First-principles data

According to r²SCAN, Fe₂PtAl₃ (P4/mmm) has a density of states within about 0.2 eV of the Fermi level of 0.667 states/eV per atom, a spin polarisation near the Fermi level of -38.31 % and a largest spin moment on one atom of 0.170 μB. At the SCAN+rVV10 level, LaAlSe₂ (Cm) (at 1.5 GPa) shows an onset of strong absorption (10 per μm) of 1.407 eV, a reflectance at 589 nm of 43.31 %, a refractive index at 589 nm of 4.026, an extinction coefficient at 589 nm of 1.774, a refractive index at 193 nm of 1.982 and an extinction coefficient at 193 nm of 2.219. According to PET-OMat-S (machine-learned potential), IrIn4 (Im-3m) has a bulk modulus of 65 GPa. According to PET-OMAD-S+D3(BJ) (machine-learned potential), C₁₀H₁₀O₂S₂ (C2/c) has a volume of 9.7 Å³/atom. In the lab, it shows a volume of 10.54 Å³/atom (153 K, diffraction). According to LDA, Bi₃SbSe₂Te₄ (Pm) (remark: doubtful) has an extinction coefficient at 589 nm of 4.961. At the PBEsol level, CoNi3 (I4/mmm) (on the lattice of PtNi3) shows an elastic constant C13 of 93.37 GPa, an elastic constant C33 of 194.7 GPa, an elastic constant C44 of 103.9 GPa, a largest spin moment on one atom of 1.854 μB and a Poisson's ratio (Hill average) of 0.245. In experiments on unstrained CoNi3 (alloy, Fm-3m), the ordered moment is 1.9 μB (for Co, neutron diffuse scattering). At the optB88-vdW level, WC-type RuB shows a volume of 10.3 Å³/atom. According to PET-OMAD-S (machine-learned potential), fcc In has a volume of 25.6 Å³/atom. Experimentally, In (I4/mmm) has a volume of 26.14 Å³/atom (diffraction).